DFT results

LDA+U run on rhombohedral chromium(III) chloride, 2D sheet, 2 layers thick finished: net magnetization = 0.75 Bohr magnetons per atom
PBEsol run on europium sulfide(0 0 1) slab (Fm-3m), 5.7 Å thick layer finished: net magnetization = 3.49 Bohr magnetons per atom
r2SCAN run on MnFe2Co (P4mm) finished: net magnetization = 2.52 Bohr magnetons per atom
PBEsol run on FeCoNi2B2 (Fmm2) finished: net magnetization = 0.43 Bohr magnetons per atom
PBEsol+U run on NaCoF4(0 1 0) slab (Cmmm), 3.6 Å thick layer finished: net magnetization = 0.67 Bohr magnetons per atom
PBEsol run on CoPd (P-6m2) finished: net magnetization = 1.11 Bohr magnetons per atom [experiment: CoPd (Fm-3m): saturation moment per atom 1.16 μB (extrapolated to 0 K and infinite field, magnetic induction)]
PBE run on LiCoF4(0 1 0) slab (P21/c), 7.2 Å thick layer (remark: not the ground state; doubtful) finished: net magnetization = 0.44 Bohr magnetons per atom
r2SCAN run on Fe3Co (Immm) finished: net magnetization = 2.43 Bohr magnetons per atom [experiment: Fe0.75Co0.25 (alloy, Im-3m): saturation moment per atom 2.45 μB (magnetization)]
PBEsol run on ordered CoSi0.5Ge0.5 (P4/mmm) finished: net magnetization = 0.29 Bohr magnetons per atom
revPBE run on CrFeRh2 (Pmmm) (remark: doubtful) finished: net magnetization = 0.51 Bohr magnetons per atom
PBEsol run on MnGa(0 0 1) slab (P213), 9.4 Å thick layer finished: net magnetization = 1.25 Bohr magnetons per atom
PBEsol run on Ni (Fm-3m), (110) surface, 13.5 Å film finished: net magnetization = 0.65 Bohr magnetons per atom